HgSn₂MgSe₄ [Imma], Imma-ordered, unlike-pair fraction 62%; PET-OMat-S (machine-learned potential); highest zone-centre vibration of the computed cell: 181.0 cm⁻¹; energy relative to the P2/m order: 17.66 meV/atom
Bi₂GeO₅ [Cmc2₁], biaxially strained by +3% in the (001) plane; r2SCAN; volume: 15.4 Å³/atom; vs experiment: unstrained Bi2GeO5 (Cmc21): volume = 14.46 Å³/atom (diffraction)